Mg4AlNbO8 (space group F-43m)
functional: HSE06+BSE
ground-state direct-exciton binding energy: 0.995 eV
index of refraction at 589 nm (excitons included): 1.902

Ca2CdZnTe2Se2 (space group No. 25)
functional: GGA-PBEsol
CBM effective mass: 0.19 m0

BaSrCu3O5 (space group Amm2)
functional: r²SCAN
mass density: 5.843 g/cm3
average nearest-neighbour interatomic distance: 2.055 Å
a: 3.667 Å
unit-cell edge length b: 3.959 Å
lattice parameter c: 19.41 Å
average distance d_avg from Sr to the 8 nearest atoms: 2.673 Å

Ti6HfTa2In3 (space group No. 65)
functional: GGA-PBEsol
average volume per atom: 18 Å3/atom

Hg4SnSe5 (space group No. 139)
functional: GGA-PBEsol
incompressibility: 68 GPa

Li2AgSn (space group No. 216)
functional: DFT-LDA
calculated energy gap: 0.0 eV

titanite-type CaGe2O5 (space group No. 15), ε_biax = -2% in the (001) plane
functional: HSE
calculated energy gap: 4.8 eV

WCuNi2 (space group No. 119), fixed WPtNi2 cell
functional: HSE
net magnetic moment μ: 0.1 μ_B/atom

Mo3S3Se2Te (space group No. 156), [1-100] axis strained uniaxially by +1.6%
functional: PET-OMAD-S+D3(BJ) (machine-learned potential)
average volume per atom: 18 Å3/atom

NaSbSe2 (space group No. 166), ε_biax = +0.75% in the (11-20) plane
functional: r²SCAN
remark: without LO-TO splitting
ω_max(Γ): 191 cm^-1

1T-PdSe2 (space group P-3m1), at 2 GPa
functional: vdW-DF-C09
frequency of the lowest Γ-point optical mode (negative values denote imaginary frequencies): 123.6 cm^-1

Hg2At3Br (space group No. 8)
functional: r2SCAN+D3(BJ)
average volume per atom: 40 Å3/atom

CuTaN2 (space group No. 166)
functional: rSCAN
calculated lowest direct band-gap energy E_dir: 0.814 eV

ZrTa2N (space group No. 129)
functional: r²SCAN
average volume per atom: 15 Å3/atom

Cu6InSb (space group No. 187)
functional: PET-OMat-S (machine-learned potential)
G_H: 46.67 GPa
modulus of elasticity (Hill average): 120.6 GPa
elastic constant C11: 140.4 GPa
elastic constant C12: 65.28 GPa
elastic constant C13: 72.34 GPa
elastic constant C33: 179.1 GPa

hexagonal HfB2
functional: PET-OMat-S (machine-learned potential)
formation enthalpy: -1.0 eV/atom
observed: formation enthalpy = -80 kcal/mol, or -1.16 eV/atom (298 K)

MgZnO2 (space group P3m1), +3% uniaxial strain along [0001]
functional: M06-2X
calculated lowest direct band-gap energy E_dir: 6.725 eV
observed: MgZnO2 (alloy, P63mc): band gap = 4.5 eV (film)

CdSnS2 (space group No. 12)
functional: r²SCAN
⟨d⟩ from the Cd site to its 6 NNs: 2.778 Å

h-BN (space group No. 194), [1-100] axis strained uniaxially by -0.75%
functional: r2SCAN+rVV10
remark: doubtful
directionally averaged lattice thermal conductivity κ_L at room temperature: 191.1 W/(m·K)
in-plane (⊥ c) lattice thermal conductivity at room temperature: 284.1 W/(m·K)
lattice thermal conductivity κ_L along c at room temperature: 5.189 W/(m·K)
lattice thermal conductivity (κ_xx + κ_yy + κ_zz)/3 at room temperature with one isotope per element: 247.0 W/(m·K)
observed: unstrained BN (P63/mmc): thermal conductivity = 4.8 W/(m K) (along c, 295 K, time-domain thermoreflectance); unstrained BN (h-BN, P63/mmc): thermal conductivity = 390 W/(m K) (in the basal plane, 298 K); unstrained BN (hexagonal, P63/mmc): thermal conductivity = 57 W/(m K) (ceramic, 298 K)

ZrNbSn (space group No. 139), ε_biax = +2% in the (110) plane
functional: r2SCAN+D3(BJ)-ATM
calculated energy gap: 0.0 eV

Rb2ZnH4 (space group No. 139)
functional: GGA-PBEsol
average volume per atom: 16 Å3/atom

InSc3N2As2 (space group No. 156)
functional: GGA-PBEsol
DOS within ~0.2 eV of E_F: 0.510 states/eV per atom

AuIn2 (space group No. 123), fixed PdIn2 cell
functional: AM05
remark: doubtful
mean carrier speed at the Fermi energy: 10.87 10⁵ m/s

Hg3Cd3S5Se (space group P3m1)
functional: TASK
hole effective mass m_h* harmonically averaged over directions: 0.294 m0